* orthorhombic K5ThF9 (space group Cmc2_1): HSE06 calculated least direct gap 8.22 eV, calculated band gap with spin-orbit coupling 8.19 eV, calculated least direct gap with spin-orbit coupling 8.20 eV
* LiTmIn2Cl6 (space group P21/c): HSE06 (remark: 4f levels left out) calculated least direct gap 4.32 eV
* tetragonal Sr2TiO3F2 (space group P4/nmm): GW (G₀W₀@r2SCAN) calculated least direct gap 5.40 eV, quasiparticle weight at valence top 0.75, quasiparticle weight at conduction bottom 0.76, calculated band gap with spin-orbit coupling 4.66 eV, calculated least direct gap with spin-orbit coupling 5.38 eV [observed: band gap 3.36 eV (powder, 295 K, diffuse reflectance)]
* CsMgCl3 (space group P63/mmc): HSE06 calculated least direct gap 6.80 eV, calculated band gap with spin-orbit coupling 6.80 eV [observed: band gap 8.5 eV]
* tetragonal LaSbOSe2 (space group P4/nmm): HSE06 calculated least direct gap 0.15 eV, calculated band gap with spin-orbit coupling 0.00 eV [observed: band gap 1.0 eV (powder, diffuse reflectance)]
* rhombohedral Li3Y3NpTe8 (space group R-3m): HSE06 calculated least direct gap 1.54 eV
* monoclinic LiCuF6 (space group C2/c): HSE06 calculated least direct gap 2.37 eV, calculated band gap with spin-orbit coupling 2.26 eV
* monoclinic CuScS2 (space group P2/m): HSE06 calculated least direct gap 2.19 eV, calculated band gap with spin-orbit coupling 1.66 eV [observed: CuScS2 (P3m1): smallest direct gap 2.3 eV (optical absorption), band gap 2.05 eV (powder, diffuse reflection spectroscopy)]
* monoclinic RbMgMnTe3 (space group P2_1/m): HSE06 calculated least direct gap 0.77 eV
* triclinic Li9CrN5 (space group P-1): HSE06 calculated least direct gap 2.26 eV, calculated band gap with spin-orbit coupling 2.24 eV
* tetragonal Ta2FeNiSn2 (space group I-42d): HSE06 calculated least direct gap 1.36 eV, calculated band gap with spin-orbit coupling 0.73 eV, calculated least direct gap with spin-orbit coupling 1.33 eV
* tetragonal K2HgSiTe4 (space group I-42m): HSE06 calculated least direct gap 1.48 eV, calculated band gap with spin-orbit coupling 1.23 eV, calculated least direct gap with spin-orbit coupling 1.40 eV
* monoclinic KNa2CeCl8 (space group P2/m): HSE06 calculated least direct gap 1.82 eV
* monoclinic KBeSbSe3 (space group P2_1/m): HSE06 calculated least direct gap 2.24 eV, calculated band gap with spin-orbit coupling 1.97 eV, calculated least direct gap with spin-orbit coupling 2.09 eV
* triclinic C12H12Cl2CuN2O10 (space group P-1): r2SCAN+rVV10 calculated least direct gap 2.19 eV
* monoclinic KBaAsS3 (space group P2_1/c): r2SCAN+rVV10 calculated least direct gap 2.44 eV
* monoclinic CuBr2·4H2O (space group P2_1/c): r2SCAN+U+rVV10 calculated least direct gap 1.60 eV
* C10H4Fe2O7S (space group P-1): r2SCAN+rVV10 calculated least direct gap 2.67 eV
* monoclinic Th(SeO3)2 (space group P2_1/c): HSE06 calculated least direct gap 5.67 eV, calculated band gap with spin-orbit coupling 5.53 eV, calculated least direct gap with spin-orbit coupling 5.64 eV
* rhombohedral Ba2SbI (space group R-3m): r2SCAN+rVV10 calculated least direct gap 1.23 eV, calculated band gap with spin-orbit coupling 1.02 eV
* monoclinic Rb3NpS4 (space group P2/c): HSE06 calculated least direct gap 1.20 eV
* monoclinic KV(SO4)2 (space group C2/m): HSE06 calculated least direct gap 3.25 eV
* monoclinic C7H6AgF3N4O3S (space group P2_1): HSE06 calculated least direct gap 4.89 eV, calculated band gap with spin-orbit coupling 4.66 eV
* BaIn(BF4)F2 (space group P1): HSE06 calculated least direct gap 5.07 eV, calculated band gap with spin-orbit coupling 4.49 eV
* NaSbTeSe (space group R3m): r2SCAN+rVV10 calculated least direct gap 1.38 eV, calculated band gap with spin-orbit coupling 0.92 eV
* monoclinic FeTe3O7Cl (space group P2_1/c): HSE06 calculated least direct gap 3.36 eV, calculated band gap with spin-orbit coupling 3.34 eV
* monoclinic Ti2Pd2SnGe (space group Pm): HSE06 calculated least direct gap 0.82 eV, calculated band gap with spin-orbit coupling 0.79 eV, calculated least direct gap with spin-orbit coupling 0.79 eV
* monoclinic Tl2PuSe3 (space group C2/m): HSE06 calculated least direct gap 0.41 eV
* C10H10O4 (space group P-1): HSE06 calculated least direct gap 2.45 eV, calculated band gap with spin-orbit coupling 2.45 eV
* tetragonal BaLa2ZnO5 (space group I4/mcm): HSE06 calculated least direct gap 4.93 eV, calculated band gap with spin-orbit coupling 4.62 eV [observed: optical gap 4.7 eV (roughly, from a Tauc plot for an indirect gap, at an unstated temperature, by diffuse reflectance, on a powder)]
* hexagonal BaSn3O4 (space group P-62c): HSE06 calculated least direct gap 2.57 eV, calculated band gap with spin-orbit coupling 2.56 eV, calculated least direct gap with spin-orbit coupling 2.56 eV
* Cs3Ru2OCl10 (space group I4/mmm): HSE06 calculated least direct gap 1.48 eV